Calculated properties

crystal; space group; case; functional; remark; theoretical Eg [eV]; expt.
Li3ClI2; Imm2; -; HSE06; -; 5.18; -
RuRh3Al4; Pmmm; -; HSE06; -; 0.00; -
scheelite-type YVO4; -; -; PBEsol+U; -; 2.86; YVO4 (zircon, I41/amd): band gap 3.8 eV (single crystal, optical absorption and reflectance)
hexagonal diamond Sn; P63/mmc; -1.5% biaxial strain in the (0001) plane; r2SCAN; -; 0.00; unstrained Sn (α (gray tin)): band gap 0.0 eV
MgCu2In2S5; Cm; -; HSE03; -; 1.09; -
Zn2GaPN4; I-4; -; r2SCAN; -; 2.88; -
LaCoSi3; Fmm2; -; HISS; -; 0.00; -
In2AlN3; P-3m1; +1.6% biaxial strain parallel to (0001); LDA; -; 0.94; -
half-Heusler TiCoSb; F-43m; (001) biaxial strain, ε∥ = +2.4%, ε⊥ = 0; GW (G0W0 from PBE); -; 1.34; -
KCd2InSe4; I-42m; -; HSE06; doubtful: it relaxed to a cell whose proportions differ from the given one's by over 8%; 1.66; -
LiZnSBr; P3m1; with the lattice vectors of LiCdSBr; HSE06; -; 2.78; -
VNi; P21/m; -; revTPSS; -; 0.00; -
2H-TaS2; -; ε = +3% along [1-100], all other strain components zero; rev-vdW-DF2; -; 0.00; -
MoPt5; Cmmm; -; BLYP+SOC; -; 0.00; -
SrNiLiGa; R3m; -; rSCAN; -; 0.00; -
BTe; P-3m1; -; LDA; -; 1.45; -
CdMn2TiO6; R3; -; OFR2; -; 0.93; -
InGa3NP2As; Pmm2; +1.5% biaxial strain parallel to (001); CAM-B3LYP; -; 3.22; -
TaPt; Amm2; -; LDA; -; 0.00; TaPt (phase not stated): band gap 0 eV (a metal, no gap)
CoNiAl2; Pmc21; -; HISS; doubtful: it relaxed to a cell whose proportions differ from the given one's by over 8%; 0.00; -
Pd3In2Ge; P6/mmm; -; r2SCAN; -; 0.00; -
BiGaF6; R-3; -; HSE06; -; 6.44; -
ZrAu2In; Pmmm; with the lattice vectors of ZrIr2In; HISS; -; 0.00; -
Pb2SnS3; Immm; -; HSE06; -; 0.38; -
CdHg2Zn2Te5; R3m; -; HSE06; -; 0.87; -
Mg2AsP7; P1; +1% biaxial strain parallel to (001); LDA; -; 0.22; -
La2O2ClBr; P4mm; -; HSE06; -; 5.59; -
B1 PbS; -; +1.5% axial strain in the [110] direction; r2SCAN+rVV10; -; 0.48; unstrained PbS (galena, Fm-3m): band gap 0.4 eV
SbCrF6; R-3; -; r2SCAN50; -; 8.11; -
SrPdAg4; F-43m; -; HSE06; -; 0.00; -
GeSi5; I-4m2; -; r2SCAN; -; 0.74; -
CaPt2Sn; P4/mmm; -; r2SCAN; -; 0.00; -